Calculated properties

1. Fe5Ni3 in Cmmm: r²SCAN net spin moment 1.88 μ_B/atom [experimental value: Fe0.625Ni0.375 (alloy): saturation moment per atom 1.914 μB (2 K, mean moment, mainly fcc)]
2. HfTiO4 in P21: HSE calculated minimum direct band gap 4.409 eV
3. SrSi2 in P-3m1: GGA-PBEsol mean atomic volume 22.9 Å^3/atom [experimental value: SrSi2 (P4332): volume 23.26 Å³/atom (diffraction)]
4. MgZnSiO4 in Imma: PBE+D3(BJ) reciprocal of the direction-averaged inverse hole effective mass 1.125 m₀
5. SiGe in P-6m2, (10-10) biaxial strain, ε = +2.4%: GGA-PBE mean atomic volume 22.9 Å^3/atom
6. TlInN2 in Cm: r²SCAN (remark: doubtful: it includes the strain energy of another functional's geometry) formation energy from the elements 0.36 eV/atom
7. Cd2Ni2Ta2O9 in P-3c1: PBE+U maximum spin magnetic moment on a single atom 1.800 Bohr magnetons
8. hexagonal delafossite CuScO2: GGA-PBE calculated E_gap 2.35 eV [experimental value: CuScO2 (phase not stated): optical gap 3.3 eV]
9. CsTlSn2Cl6 in P4/mmm: GGA-PBEsol reciprocal of the direction-averaged inverse hole effective mass 0.062 m₀
10. TaAl12 in Im-3: PET-OMat-S (machine-learned potential) lowest optical phonon frequency at Γ (imaginary shown as negative) 118.5 cm-1
11. YInN2 in P4/mmm: PET-MAD-S 1.6 (machine-learned potential) bulk modulus K 161 GPa
12. MoSi2-type AlAu2: GGA-PBE lowest optical phonon frequency at Γ (imaginary shown as negative) 80.76 cm-1
13. NbW6 in C2/m, +3% biaxial strain in the (001) plane: GFN1-xTB (tight binding) E_strained − E_unstrained 51.02 meV per atom, avg. in-plane stress (+ = tension) 14.75 GPa
14. HfZrTa2Si4 in Pmm2: MS2 calculated E_gap 0.00 eV
15. Pb2MnHgO4 in P4/mmm: LAK maximum spin magnetic moment on a single atom 2.806 Bohr magnetons
16. Ba2MnCdO4 in P4/mmm, -2.4% biaxial strain in the (001) plane: GGA-PBEsol out-of-plane strain ε⊥ for the (001) orientation 2.279 %
17. WMoN2 in P-3m1, +3% biaxial strain in the (11-20) plane: r²SCAN mean atomic volume 10.5 Å^3/atom
18. 3C-SiC: PET-MAD-S 1.6 (machine-learned potential) total energy with respect to the P63mc structure (form 1) -4.05 meV per atom
19. Ba2ZrTiO6 in P4/mmm: GGA-PBEsol lowest optical phonon frequency at Γ (imaginary shown as negative) -281.9 cm-1
20. KCuH3 in I4/mcm, +2.4% uniaxial strain along [110], other dimensions held: r²SCAN (remark: doubtful: the cells may differ in a second way, such as a distortion that only some of them made, so their differences needn't come from the stated change) lowest optical phonon frequency at Γ (imaginary shown as negative) 86.55 cm-1
21. Ag2BrI in R3m: GFN1-xTB (tight binding) calculated E_gap 2.52 eV
22. WMo in Cmme, at 12 gigapascals: EAM (force field) lowest optical phonon frequency at Γ (imaginary shown as negative) 103.8 cm-1
23. VO2 in Pmc2_1, (001) biaxial strain, ε = +3%: GGA-PBE (remark: not the ground state) calculated E_gap 0.00 eV [experimental value: unstrained VO2 (phase not stated): optical gap 0.6 eV (threshold of d-d transitions, semiconducting phase, optical absorption)]
24. ZrMoSi in P-62m, at 3 gigapascals: optB88-vdW N(E) within ~0.2 eV of EF 1.051 states/eV per atom
25. Ag2CuAl in P4/mmm, at 16 gigapascals: AM05 N(E) within ~0.2 eV of EF 0.269 states/eV per atom
26. Co2NiSi6 in P-3m1: MACE-MPA-0 (machine-learned potential) mean atomic volume 13.1 Å^3/atom
27. CoNiSi in Amm2: LDA (remark: doubtful: it includes the strain energy of another functional's geometry) formation energy from the elements -0.48 eV/atom
28. Y3BiO4Se2 in Amm2, +0.5% biaxial strain in the (010) plane: r2SCAN+rVV10 E_strained − E_unstrained 0.351 meV per atom, avg. in-plane stress (+ = tension) 0.901 GPa
29. MnCoNi in P3m1, (0001) biaxial strain, ε = -3%: GGA-PBEsol mean atomic volume 9.7 Å^3/atom
30. Li2TaNbO6 in R3, (0001) biaxial strain, ε = +2.4%: r²SCAN reciprocal of the direction-averaged inverse hole effective mass 2.050 m₀
31. W4S5Se3 in Cm, (100) biaxial strain, ε = +1%: PBE+D3(BJ) mean atomic volume 18.6 Å^3/atom
32. TaReS2Se2 in P3m1: rev-vdW-DF2 formation energy from the elements -0.64 eV/atom